Computed values

We ran r2SCAN on hexagonal Cr2ZnGe [P6_3/mmc] and found that its formation energy per atom is 0.11 eV atom⁻¹.

We ran r2SCAN+DMFT at 600 K with a fixed double counting, paramagnetic on monoclinic MoMn4C2 [P2_1] and found that its DMFT spectral gap in the paramagnetic state is 0.0 eV, its DMFT instantaneous local magnetic moment is 2.92 μB and its DMFT persistent local moment is 2.35 μB.

We ran HSE06 on tetragonal Li4OCl2 [I4/mmm] and found that its theoretical lowest direct bandgap is 7.11 eV.

We ran r2SCAN on Y2O3 [P6122] and found that its mean atomic volume is 20.5 Å^3/atom. When Y2O3 (Ia-3) is measured, the volume is 14.81 Å³/atom (diffraction).

We ran HSEsol on Ba4TiAs4 [P-43n] and found that its mean atomic volume is 33.2 Å^3/atom. When it is measured, the volume is 33.94 Å³/atom (diffraction).

When monoclinic Ag2NbO3 [P2_1/c] is calculated with r2SCAN+rVV10, the net spin moment is 0.00 Bohr magnetons per atom.

We ran r2SCANh on tetragonal ordered Ga0.5Al0.5Te [I-42d] and found that its theoretical lowest direct bandgap is 2.29 eV, its theoretical E_g^SOC is 2.01 eV, its density is 4.51 g/cm3 and its ΔE vs. competing phases is 197 meV per atom.

When tetragonal Mo4B [P-4m2] is calculated with r2SCAN, the density is 9.71 g/cm3, the ΔE vs. competing phases is 4 meV per atom, the cohesive energy (E_coh) is 5.95 eV atom⁻¹ and the density of states at the Fermi energy is 0.47 per eV per atom.

We ran r2SCAN on monoclinic Na2CoFeO6 [C2/m] and found that its G-modulus is 69 GPa and its E-modulus is 174 GPa.

When cubic SrHgSn [F-43m] is calculated with r2SCAN+rVV10, the density is 7.39 g/cm3, the ΔE vs. competing phases is 80 meV per atom, the cohesive energy (E_coh) is 2.64 eV atom⁻¹ and the density of states at the Fermi energy is 0.10 per eV per atom.

When monoclinic La5Ni2As [P2_1/c] is calculated with r2SCAN, the density is 6.73 g/cm3, the ΔE vs. competing phases is 43 meV per atom, the cohesive energy (E_coh) is 4.55 eV atom⁻¹ and the density of states at the Fermi energy is 0.82 per eV per atom.

When the orthorhombic CsCuHfS3(1 1 0) surface [Cmcm] is calculated with r2SCAN, the surface energy per unit area is 0.50 J m-2.

When MgZnSe2 [I-42d] is calculated with HSE06, the mean atomic volume is 24.8 Å^3/atom.

We ran r2SCAN on orthorhombic HfNb2Fe6Sn3 [Immm] and found that its net spin moment is 0.00 Bohr magnetons per atom.

When TiV2O4 [Fd-3m] is calculated with r2SCAN+U, by a search for non-collinear orders, the total magnetic moment allowing for noncollinear order is 0.00 μB per formula unit.

When monoclinic BiFe3O6 [P2_1/c] is calculated with r2SCAN+U+rVV10, the formation energy per atom is -1.59 eV atom⁻¹.